Computed values

When magnesium sulfide (P4_2/mnm) is calculated with r2SCAN meta-GGA, the V/N is 24 Å³/atom. In the lab, MgS (Fm-3m) shows a volume of 17.61 Å³/atom (diffraction). When η-AuSn4 (Ccce) (-0.8% uniaxial strain along [001]) is calculated with r2SCAN+SOC, the theoretical band-gap energy is 0.0 eV.